DFT results

We ran DFT (r2SCAN) on monoclinic PdPt5Sc4 (space group No. 12) and found that its bulk modulus is 146 GPa.

We ran DFT (r2SCAN) on tetragonal La3SrZn4 (space group No. 123) and found that its bulk modulus is 44 GPa.

When triclinic C10H11NO4S (space group No. 2) is calculated with r2SCAN+rVV10, the bulk modulus is 10 GPa.

When Sr6In2Ga (space group Fmmm) is calculated with DFT (r2SCAN), the bulk modulus is 20 GPa.

When triclinic Ni3PdRh (space group No. 2) is calculated with DFT (r2SCAN), the bulk modulus is 212 GPa.

When monoclinic GeIn2SnTe4 (space group No. 10) is calculated with r2SCAN+rVV10, the bulk modulus is 50 GPa.

When triclinic CoNd2O14S2Te2 (space group No. 2) is calculated with r2SCAN+U, the bulk modulus is 46 GPa.

When tetragonal CrCu2Se4 (space group No. 111) is calculated with r2SCAN+rVV10, the bulk modulus is 30 GPa.

When orthorhombic GeNNi2Sr (space group No. 63) is calculated with DFT (r2SCAN), the bulk modulus is 112 GPa.

We ran DFT (r2SCAN) on Ti5Ru6Zn (space group Immm) and found that its bulk modulus is 226 GPa.

When tetragonal MnZn4Zr5 (space group No. 123) is calculated with DFT (r2SCAN), the bulk modulus is 103 GPa.

When monoclinic CoLa8Ni2 (space group No. 12) is calculated with DFT (r2SCAN), the bulk modulus is 26 GPa.

When Pt8GeSi2 (space group C2/m) is calculated with DFT (r2SCAN), the bulk modulus is 208 GPa.

We ran DFT (r2SCAN) on monoclinic CSe2Ti6 (space group No. 12) and found that its bulk modulus is 147 GPa.

We ran DFT (r2SCAN) on hexagonal AgCa3In3Sn2 (space group No. 189) and found that its bulk modulus is 49 GPa.

We ran DFT (r2SCAN) on hexagonal B6Ir9La2 (space group No. 191) and found that its bulk modulus is 246 GPa.

We ran DFT (r2SCAN) on Mo2CrPtN (space group P4/mmm) and found that its bulk modulus is 247 GPa.

When triclinic Bi3In4S10 (space group No. 2) is calculated with DFT (r2SCAN), the bulk modulus is 47 GPa.

When monoclinic Ag2Al5 (space group No. 12) is calculated with DFT (r2SCAN), the bulk modulus is 98 GPa.

When monoclinic Ca2LaO6Ru (space group No. 7) is calculated with DFT (r2SCAN), the bulk modulus is 141 GPa.

We ran r2SCAN+rVV10 on tetragonal OSe2SnY (space group No. 129) and found that its bulk modulus is 57 GPa.

When ScMnNi4 (space group F-43m) is calculated with DFT (r2SCAN), the bulk modulus is 164 GPa.

When monoclinic SrMoO4 (strontium molybdate) (space group No. 14) is calculated with DFT (r2SCAN), the bulk modulus is 55 GPa. Measurements on SrMoO4 (I41/a) find a bulk modulus of 73 GPa (from elastic constants compiled in Landolt-Börnstein).

We ran DFT (r2SCAN) on tetragonal GdRuSi (space group No. 129) and found that its bulk modulus is 100 GPa.